First-principles data

Sc₃Se₂S₂ [C2/m], +2% (001) biaxial strain / r2SCAN (remark: without LO-TO splitting) / highest zone-center phonon frequency: 300 cm-1
Pb₃Ge₇ [R3m] / PBEsol (remark: without LO-TO splitting) / highest zone-center phonon frequency: 280 cm-1
B₂Cl₃I₃ [Pm], external pressure of 1.5 GPa / r2SCAN+D3(BJ) (remark: without LO-TO splitting) / highest zone-center phonon frequency: 916 cm-1
Li₂KSbS₄ [I4̄2m] / r2SCAN (remark: without LO-TO splitting) / highest zone-center phonon frequency: 383 cm-1
Hf₂N₂S [Immm] / PBEsol (remark: without LO-TO splitting) / highest zone-center phonon frequency: 678 cm-1
TiSe [P6̄m2], fixed TiS cell / CHGNet 0.3.0 (machine-learned potential) (remark: without LO-TO splitting) / highest zone-center phonon frequency: 365 cm-1
Ca2Sb2O7 [C2/m] / MACE-MPA-0+D3(BJ) (machine-learned potential) (remark: without LO-TO splitting) / highest zone-center phonon frequency: 798 cm-1
CuTaGe₂ [P4/nmm] / PET-OMat-S (machine-learned potential) (remark: without LO-TO splitting) / highest zone-center phonon frequency: 231 cm-1
Ta2AlC MAX phase [P63/mmc] / r2SCAN (remark: without LO-TO splitting) / highest zone-center phonon frequency: 667 cm-1
PdK₂O₂ [Cmc2₁] / PBEsol (remark: without LO-TO splitting) / highest zone-center phonon frequency: 529 cm-1
HgSbP [Cm], +1.6% uniaxial deformation along [010] / r2SCAN+D3(BJ) (remark: without LO-TO splitting) / highest zone-center phonon frequency: 348 cm-1
BiKFr₂H₂F₄ [I4/mmm] / PET-MAD-S 1.6 (machine-learned potential) (remark: without LO-TO splitting) / highest zone-center phonon frequency: 1270 cm-1
La2PdCu [P4/mmm] / HSE06 (remark: without LO-TO splitting) / highest zone-center phonon frequency: 117 cm-1
Ni₅CoPtFe [P4/mmm] / PBEsol (remark: without LO-TO splitting) / highest zone-center phonon frequency: 277 cm-1
chalcopyrite ZnGeN₂ / r2SCAN (remark: without LO-TO splitting) / highest zone-center phonon frequency: 766 cm-1; vs observed: ZnGeN2 (Pna21): highest zone-centre phonon = 785.9 cm⁻¹ (single crystal, polarized micro-Raman)
Li₂N₃Br [P4/mbm] / PET-OMat-S (machine-learned potential) (remark: without LO-TO splitting) / highest zone-center phonon frequency: 2207 cm-1
Cd₅PbS₆ [R3] / PBEsol (remark: without LO-TO splitting) / highest zone-center phonon frequency: 307 cm-1
GaAlW₂S₈ [Cm], shear strain of +4.5% between the [010] and [100] directions / PET-OMat-S (machine-learned potential) (remark: without LO-TO splitting) / highest zone-center phonon frequency: 438 cm-1
MgCd3Se2Te2 [Amm2] / PBEsol (remark: without LO-TO splitting) / highest zone-center phonon frequency: 263 cm-1
MoSrF₆ [P312], +0.8% (112̄0) biaxial strain / PBEsol (remark: without LO-TO splitting) / highest zone-center phonon frequency: 607 cm-1
PbNiCoCd [F4̄3m] / r2SCAN (remark: without LO-TO splitting) / highest zone-center phonon frequency: 161 cm-1
MgN₆ [Fddd] / PBEsol (remark: without LO-TO splitting) / highest zone-center phonon frequency: 2248 cm-1
Hf₃S₃SeTe₂ [P31m], shear strain of +2.25% between the [112̄0] and [0001] directions / r2SCAN+D3(BJ) (remark: without LO-TO splitting) / highest zone-center phonon frequency: 291 cm-1
Sn₃InRh₂ [Fmm2] / PBEsol (remark: without LO-TO splitting) / highest zone-center phonon frequency: 232 cm-1